DFT results

With DFT-PBEsol, we obtain for Cu2ZnGeS4 in Ama2 (-1% biaxial strain in the (001) plane) a theoretical smallest direct gap of 0.291 eV. In experiments on unstrained Cu2ZnGeS4 (Pmn21), the smallest direct gap is 2.38 eV (300 K, electrolyte electroreflectance). With MACE-MPA-0 (machine-learned potential), we obtain for InScBi in P4/nmm, No. 129 a formation energy of -0.34 eV per atom. Calculations on Mg2Au2Ga in P4/mbm, No. 127 with DFT-PBEsol yield a volume of 18.4 Å³ per atom. With vdW-DF-C09, we obtain for rhombohedral arsenic tritelluride (under biaxial strain of +0.75% in the (0001) plane) a volume of 28.3 Å³ per atom. In experiments on unstrained As2Te3 (C2/m), the volume is 28.47 Å³/atom (diffraction). Calculations on In3NP2 in P3m1, No. 156 with DFT-r2SCAN yield a volume of 22.2 Å³ per atom. Calculations on GaAl4P2As3 in R3m, No. 160 (shear strain of +3.6% between the [11-20] and [0001] directions) with GFN1-xTB (tight binding) yield an energy relative to the unstrained cell of 2.390 meV/atom and a shear stress of 0.976 GPa. Calculations on Cd2Be3S5 in I-4m2, No. 119 with DFT-HSE06 yield a theoretical smallest direct gap of 3.506 eV and a hole mass (harmonic mean over directions) of 0.496 m_e. With N12-SX, we obtain for Ti2W2Co2NiPt in Cmmm a theoretical band gap of 0.00 eV.